Simulation summary

[r²SCAN] rutile GeO₂: ΔH_f = -1.82 eV per atom [observed: formation enthalpy -580.1 kJ/mol (298.15 K)]
[r²SCAN+rVV10] KPbNbTcO₆ (space group Ima2, orthorhombic): ΔH_f = -2.09 eV per atom
[r²SCAN] Ni3Bi2S2 (space group Imma), no spin: ΔH_f = -0.25 eV per atom
[r²SCAN] CuO (space group P4₂/m, tetragonal): ΔH_f = -0.71 eV per atom [observed: CuO (monoclinic, C2/c): formation enthalpy -157.3 kJ/mol]
[r²SCAN+rVV10] Bi₂O₂S (space group C2/m, monoclinic): ΔH_f = -1.11 eV per atom
[PBE] Cs4RbGdSe4 (space group Pmmn): ΔH_f = -1.31 eV per atom
[r²SCAN] CaAl₂O(BO₃)₂ (space group R32, rhombohedral): ΔH_f = -3.07 eV per atom
[r²SCAN] Hf2Zr2Zn3 (space group P6/mmm): ΔH_f = -0.23 eV per atom
[r²SCAN+U] ZnCo₇O₈ (space group P3m1, trigonal): ΔH_f = -1.29 eV per atom
[r²SCAN+rVV10] CaAgBi (space group P63/mmc): ΔH_f = -0.61 eV per atom
[r²SCAN+D4] O (space group C2/m, monoclinic): ΔH_f = -0.07 eV per atom
[r²SCAN+rVV10] Cs₂AgBiCl₆ (space group P-3m1, trigonal): ΔH_f = -1.63 eV per atom